Computed values

- YAg2Ga2 (I4/mmm): HSE12s mean atomic volume 19.9 Å³ per atom
- orthorhombic HfZr$_5$AuSn (Pmm2, no. 25): DFT-PBEsol mean atomic volume 20.7 Å³ per atom
- TiNi3Cu2 (P4/mmm): DFT (LDA) mean atomic volume 11.1 Å³ per atom
- monoclinic Mg$_2$ScPd$_2$ (C2/m, no. 12), +0.8% uniaxial strain parallel to [001]: PET-OMAD-S (machine-learned potential) mean atomic volume 17.3 Å³ per atom
- cubic MgLu$_2$Zn (Fm-3m, no. 225): MACE-MPA-0 (machine-learned potential) mean atomic volume 23.4 Å³ per atom
- triclinic CuInSiTe$_3$Se (P1, no. 1): DFT (LDA) mean atomic volume 27.5 Å³ per atom
- orthorhombic LaPdIn$_2$Si (Imm2, no. 44): optB86b-vdW mean atomic volume 22.0 Å³ per atom
- orthorhombic Ga$_2$Al$_2$As$_3$Bi (Fmm2, no. 42): DFT (LDA) mean atomic volume 24.2 Å³ per atom
- rock-salt GaN: PET-OMAD-S (machine-learned potential) mean atomic volume 9.4 Å³ per atom; vs measured: GaN (P63mc): volume 11.52 Å³/atom (diffraction)
- orthorhombic TiGeSi (Cmmm, no. 65): PET-OMat-S (machine-learned potential) mean atomic volume 15.4 Å³ per atom
- monoclinic GeTaSi$_2$C$_3$Sn (Cm, no. 8): r2SCAN+SOC mean atomic volume 15.2 Å³ per atom
- rhombohedral Hf$_2$PdN (R-3m, no. 166): DFT-r2SCAN mean atomic volume 15.2 Å³ per atom